We ran SevenNet-l3i5 (machine-learned potential) on Pt and found that its volume is 15.7 Å³ per atom. In the lab, it shows a volume of 15.08 Å³/atom (diffraction).
We ran PBE+SOC on a film with its surfaces parallel to the (0001) planes of K (about 8 Å thick, with Cs for the outermost K) and found that its density of states N(E) averaged over approximately E<sub>F</sub> ± 0.2 eV is 1.258 states/eV per atom.